First-principles data

crystal  space group  system  theory  calculated VBM–CBM gap [eV]  measured
SnZnZr  P6₃/mmc  -  AM05  0.00  -
Au₃PbSr₂  R3̄m  using the Sr₂Au₃Ge cell parameters  r²SCAN-L  0.00  -
F₃LiNa₂O₃W  R3  -  evGW0@r²SCAN  8.19  -
In4NP3  R3m  +1% biaxial strain in the (0001) plane  HSE06  0.00  -
BeCd₂Te₅Zn₂  R3m  using the BeHg₂Zn₂Te₅ cell parameters  HSE06  1.83  -
In2Ga2AlP5  R3m  -  HSE12  2.04  -
As₂CuLa  R3̄m  using the LaIrAs₂ cell parameters  LDA  0.00  -
NaNbS₂  P6̄m2  -  HSE06  1.00  -
L11 CuPt  R3̄m  pressurized to 9 GPa  HSE06  0.00  -
AsCa₄ClSe₂  I4/mmm  -  mTASK  2.98  -
Al₂CS  I4̄2d  -  GW (G0W0@HSE06)  2.82  -
CdMg  P4/mmm  -  PBEsol  0.00  -
AsLuO₈VY  I4̄m2  -  DD-RSH-CAM  6.92  -
Cd₃MgS₄  R3m  -  LDA  1.13  -
CGePt₂Ti₂  R3m  -  HSE06  1.25  -
Mo₃Nb₄W₂  P3̄m1  -  LDA  0.00  -
tantalum(V) nitride  Cmcm  (010) in-plane biaxial strain of +0.75%  AM05  1.07  -
GeIn₅  P2/m  -  r²SCAN+D3(BJ)  0.00  -
CdSeTe₄Zn₄  R3m  (101̄0) in-plane biaxial strain of +1.2%  HISS  1.49  -
Cd₅SSe₄  R3m  -  sX-LDA  1.24  -
Hf3TiO8  C2/m  -2.4% biaxial strain in the (001) plane, other dimensions held  RS-DDH  4.76  -
Cl₆GeK₂Zn  R3  (101̄0) in-plane biaxial strain of -1.5%  B3LYP  5.18  -
Ga₂Na₅  R3̄m  -  HSE06  0.00  -
chalcopyrite-type CuN₂P  -  +1.5% [110] uniaxial strain  HSE06  3.30  -
Zn2Pb3Te5  I-4m2  -  MGGAC  0.62  -
SSe₅VZr₂  Cm  -  LDA  0.00  -
beta-cristobalite silica  I4̄2d  -  HSE06  7.59  SiO2 (quartz, P3121): band gap = 9.0 eV (approximate)
magnesium telluride  F4̄3m  -  LDA  2.40  band gap = 3.4 eV (zincblende, direct, low temperature)
barium metaniobate  P4/mmm  -  LC-ωPBE  8.11  BaNb2O6 (C2221): band gap = 3.77 eV (powder, diffuse reflectance)
Pt₈Sc  I4/mmm  -  WC  0.00  -
Cr  Im-3m  -  LDA (VWN)  0.00  band gap = 0 eV (bcc, a metal, no gap)
CaInMgSc  F4̄3m  -  r²SCAN  0.00  -